DFT results

formula; space group; system; experiment; method; remark; result
FeZnSn2O6; R3, rhombohedral; Fe-site Co, substituted fraction x = 1/4; -; HSE12; -; "net spin moment of the cell 15 μB; largest spin moment on one atom 3.572 μB"
NaCl-type SnTe; -; Te-site S, 12.5% S doping; undoped SnTe (rock salt, Fm-3m): band gap 0.18 eV; r2SCANh; -; calculated widest gap near the Fermi level 0.352 eV
Ag2SnSSe2 (010) surface; Cmc2_1, orthorhombic; 10.9 Å thick; -; rMS-RPBEl; -; electron affinity 4.5 eV
Ag2ClBr; I-42d; (110) surface, 10.6 Å film; -; HSEsol; doubtful: it includes the strain energy of another functional's geometry; surface energy 0.1 J/m²
HfTiS4; P21/m; neutral S interstitial, 36-atom cell, from the pure elements; -; r2SCAN+D3(BJ); -; formation energy 1.0 eV
In5Te2SeS2 (11-20) surface; R-3m, rhombohedral; 6.2 Å thick; -; r²SCAN; -; surface energy 0.3 J/m²
Mn11Si5; Pm-3m, cubic; -; -; MS-B86bl; -; "density of states within about 0.4 eV of the Fermi level 0.641 states/eV per atom; spin polarisation near the Fermi level -51.35 %; largest spin moment on one atom 1.568 μB"
Ti6NO; R-3; C substituting for O, 1 in 4; -; r²SCAN; -; substitution energy 4.1 eV
D0a NbNi3 (001) surface; -; 13.5 Å thick; -; GGA-PBEsol; -; surface energy 2.7 J/m²
InGa3AsSb3 (11-20) surface; R3m, rhombohedral; 8.6 Å thick; -; r²SCAN; -; "mean distance to the nearest neighbour 2.591 Å; distance between the film's outermost nuclei 7.733 Å; shortest distance between two atoms 2.421 Å"
Zr3CuP; Cmcm, orthorhombic; -; -; TM; -; density of states within about 0.4 eV of the Fermi level 0.832 states/eV per atom
RhTeBr; P2_1/m, monoclinic; isolated sheet, 4 ML; -; EV93; doubtful; hole mass (harmonic mean over directions) 0.298 m_e
GaAl2As2Sb; P1, triclinic; neutral Ga-on-As antisite defect (site 2 of 4), 48 atoms per supercell; -; DD-r2SCANH; -; largest spin moment on one atom 0.172 μB
Sc4SeS2; R-3m, rhombohedral; neutral vacant Sc site (3-fold site), pure-element reservoirs, 28-atom supercell; -; r²SCAN; -; formation energy 2.3 eV
C15 LaCo2; Fd-3m; -; -; GGA-PBEsol; doubtful: two programs disagree under PBEsol; spin polarisation near the Fermi level -15.80 %
Li4RuH6; R-3c; -; -; rSCAN; -; "calculated widest gap near the Fermi level 2.781 eV; calculated gap between filled and empty levels 2.781 eV"
Pd3AgCu2 (10-10) surface; P-3m1, trigonal; 7.1 Å thick; -; r²SCAN; -; "mean distance to the nearest neighbour 2.561 Å; distance between the film's outermost nuclei 6.128 Å; shortest distance between two atoms 2.459 Å"
SrNiCu2 (10-10) surface; R-3m, rhombohedral; 3.6 Å thick; -; PBEsol+DMFT; -; "largest lasting moment of a d shell in the paramagnet 0.501 μB; largest instantaneous moment of a d shell 0.954 μB; mass enhancement of the quasiparticles 1.914"
Nb2Co2GaSb (110) surface; I-42d, tetragonal; 6.1 Å thick; -; r²SCAN; -; "mean distance to the nearest neighbour 2.434 Å; distance between the film's outermost nuclei 4.590 Å; shortest distance between two atoms 2.389 Å"
Fr2TaOCl5 (100) surface; I4mm, tetragonal; 3.5 Å thick; -; HSE; -; electron affinity 3.1 eV
Sc4Hf5ZrCo4; P1, triclinic; -; -; WC; doubtful: it includes the strain energy of another functional's geometry; energy of mixing from Sc2Zr3Co2 and Sc2Hf3Co2 in the C2/m structure 1.474 meV/atom
TlFeBr4 (001) surface; Pnna, orthorhombic; 10.1 Å thick; -; HSE; not the ground state; "mean distance to the nearest neighbour 2.511 Å; distance between the film's outermost nuclei 9.389 Å; shortest distance between two atoms 2.337 Å"
Hf2Mn3Fe; R-3m, rhombohedral; neutral Hf-on-Fe antisite defect, 24 atoms per supercell; -; r²SCAN; doubtful: the average over energy may be far from the value at the Fermi level itself, and can even change the other way; density of states within about 0.4 eV of the Fermi level 0.893 states/eV per atom
K2SrBe2F8; R-3m, rhombohedral; Be-site Ga, substituted fraction x = 1/8; -; r2SCAN-L; doubtful: it includes the strain energy of another functional's geometry; substitution energy 5.1 eV
Mo2Ir3Pt3; Pm; -; -; DFT-LDA; doubtful: it includes the strain energy of another functional's geometry; energy of mixing from MoIr3 and MoPt3 in the P63/mmc structure 68.71 meV/atom
WAlO4; C2/m, monoclinic; W-site Sb, substituted fraction x = 1/6; -; DFT-LDA; doubtful; "net spin moment of the cell 0.014 μB; largest spin moment on one atom 0.004 μB"
CsK2RhO2; I4/mmm, tetragonal; neutral K-on-Cs antisite defect, 30 atoms per supercell; -; GGA-PBEsol; -; "net spin moment of the cell 10 μB; largest spin moment on one atom 1.091 μB"
SrIr2Si2; -; (100) thin film, film thickness ~8 Å, plane indexed on the ordered lattice, Ni replacing the outermost Ir atoms; -; r²SCAN; -; work function 3.8 eV
HfSb; P2_13, cubic; -; -; HSE; -; calculated band gap 0.0 eV
Cs2NaFeH6 (11-20) surface; P-3m1, trigonal; 12.3 Å thick; -; HSEsol; doubtful: this k-mesh is coarse for a metal; electron affinity 1.4 eV
HfTiNi2; R-3m, rhombohedral; -; -; PET-OMat-S (machine-learned potential); -; "shear modulus (Hill average) 49.64 GPa; Young's modulus (Hill average) 132.8 GPa; elastic constant C11 229.7 GPa; elastic constant C12 109.0 GPa; elastic constant C13 104.7 GPa; elastic constant C33 155.0 GPa"
Al5P4Sb; Cm, monoclinic; -; -; HSE; -; "calculated widest gap near the Fermi level 0.572 eV; calculated gap between filled and empty levels 0.572 eV"